DFT results

Within r2SCAN, orthorhombic LuGe (space group Cmcm, No. 63) is found to have a volume of 21 Å³ per atom.
Within r2SCAN, tetragonal VCo (space group P4/mmm, No. 123) (spin polarisation off) is found to have a volume of 11 Å³ per atom.
hexagonal KHg2 (space group P6/mmm, No. 191) was studied in r²SCAN+rVV10, where its volume equals 29 Å³ per atom. Experiment gives KHg2 (Imma) a volume of 30.55 Å³/atom (diffraction).
Within r2SCAN, orthorhombic LiTiON (space group Pmmn, No. 59) is found to have a volume of 11 Å³ per atom.
Within r²SCAN+rVV10, Li2InAs (space group Fm-3m) is found to have a volume of 18 Å³ per atom.
Within HSE06, rhombohedral MoSi2As2 (space group R3m, No. 160) (spin polarisation off) is found to have a volume of 19 Å³ per atom.
monoclinic Be3AsP (space group Cc, No. 9) was studied in r²SCAN+rVV10, where its volume equals 14 Å³ per atom.
Cd3TeO6 (space group P21/c) was studied in r²SCAN+rVV10, where its volume equals 12 Å³ per atom.
trigonal Cs2TeO3 (space group P-3, No. 147) was studied in r2SCAN, where its volume equals 27 Å³ per atom.
Within r2SCAN, orthorhombic CaSc2S4 (space group Pnma, No. 62) is found to have a volume of 21 Å³ per atom. In the lab, CaSc2S4 (Pnma) shows a volume of 20.63 Å³/atom (diffraction).
Within r²SCAN+rVV10, tetragonal ordered BaZr0.5Ti0.5S3 (space group I4/m, No. 87) is found to have a volume of 23 Å³ per atom.
cubic Th4Os3 (space group I-43d, No. 220) was studied in r2SCAN, where its volume equals 25 Å³ per atom.